Simulation summary

KMgSb in P63mc / r²SCAN+rVV10 / calculated energy band gap 0.94 eV
ordered In₀.₅Ga₀.₅N in P-4m2 / HSE06@PBE / calculated energy band gap 1.34 eV; vs expt.: In0.5Ga0.5N (alloy, wurtzite, P63mc): band gap = 1.75 eV (film, 295 K, optical absorption)
tantalum(V) oxide in Cmmm, +3% strain applied along the [001] axis / DFT (LDA) / calculated Eg^dir 2.392 eV; vs expt.: unstrained Ta2O5 (Amm2): band gap = 4.0 eV (powder, diffuse reflectance)
hcp Cu in P63/mmc, +1% biaxial strain in the (11-20) plane / DFT (LDA) / cell volume per atom 11.2 Å³ per atom; vs expt.: unstrained Cu (Fm-3m): volume = 11.81 Å³/atom (diffraction)
WZ aluminum arsenide, strained +3% in shear between [0001] and [11-20] / GW (G₀W₀@PBEsol) (remark: doubtful: the k-points may have missed a band edge, or a crossing of bands) / calculated energy band gap 2.27 eV; vs expt.: unstrained AlAs (zinc blende, F-43m): band gap = 2.15 eV (300 K, indirect)
AlGa₂As₃ in Imm2 / DFT (LDA) / calculated Eg^dir 0.935 eV
Cs₂CuCoF₆ in Fm-3m / PET-OMat-S (machine-learned potential) / lowest q = 0 optical phonon frequency ν_opt (minus sign if imaginary) -193.1 cm^-1
hafnium orthosilicate in P2₁ / DFT-PBEsol / formation energy from the elements -3.01 eV/atom; vs expt.: HfSiO4 (I41/amd): formation enthalpy = -2050 kJ/mol (powder, 298 K, drop solution calorimetry)
MoSiC₂ in P6₃mc, (10-10) biaxial strain, ε = -1% / AM05 / calculated energy band gap 0.00 eV
2H-copper scandium oxide in P6₃/mmc, (0001) biaxial strain, ε = -1% / DFT-PBE / cell volume per atom 12.9 Å³ per atom; vs expt.: unstrained CuScO2 (P63/mmc): volume = 12.74 Å³/atom (290 K, diffraction)
zinc-blende Si₀.₅Ge₀.₅ in F-43m, +2.4% biaxial (110) strain at constant perpendicular cell length / DFT (LDA) / lowest q = 0 optical phonon frequency ν_opt (minus sign if imaginary) 392.2 cm^-1
ordered Zr₀.₅Ti₀.₅O₂ in Cmmm, strained +3% in shear between [100] and [010] / PET-OMAD-S (machine-learned potential) / lowest q = 0 optical phonon frequency ν_opt (minus sign if imaginary) -177.5 cm^-1
C40 chromium disilicide, +2.4% strain applied along the [0001] axis / DFT-PBEsol / ⟨ε⊥⟩ -0.502 %
Ti₂MoC₂Si in P6₃mc / DFT-PBE / density of electronic states g(E) within roughly 0.4 eV on either side of the Fermi level 0.360 states/eV per atom
ZrPtNi₂Si₄ in Pm / SevenNet-l3i5 (machine-learned potential) (remark: doubtful: it relaxed to a cell whose proportions differ from the given one's by over 8%) / lowest q = 0 optical phonon frequency ν_opt (minus sign if imaginary) 46.87 cm^-1
MoReS₂Te₂ in Imm2 / DFT-PBEsol / density of electronic states g(E) within roughly 0.4 eV on either side of the Fermi level 0.387 states/eV per atom